* HfZr₂TiO₈ (R3m, No. 160): DFT (LDA) (remark: doubtful: it includes the strain energy of another functional's geometry) formation enthalpy -3.78 eV per atom
* LaYAl₂O₆ (I4̄2m, No. 121): DFT-PBE formation enthalpy -3.26 eV per atom
* GaAl₃N₄ (P3m1, No. 156): PET-OMAD-S (machine-learned potential) volume 10.7 Å3/atom
* wurtzite cadmium selenide, uniaxial strain ε = +0.5% along [0001]: Stillinger-Weber (force field) volume 27.8 Å3/atom; vs experimental value: unstrained CdSe (P63mc): volume = 28.05 Å³/atom (diffraction)
* SnGe₆Si₃ (Cm, No. 8): DFT-PBEsol shortest Ge–X distance (X in the first shell) 2.391 Å, longest center-to-vertex distance in the Ge coordination polyhedron 2.621 Å
* Cs₂PbCuBr₆ (Fm3̄m, No. 225): r2SCAN+rVV10 computed band gap 0.00 eV
* AlCu (Pm3̄m, No. 221), constrained to the TiCu lattice: DFT (LDA) near-Fermi-level density of states (DOS, window half-width ≈ 0.2 eV) 0.367 states/eV per atom, average band velocity magnitude at EF 9.453 10⁵ m/s
* GaAlP2 (P3m1), at 0.5 GPa: DFT-PBE volume 21.0 Å3/atom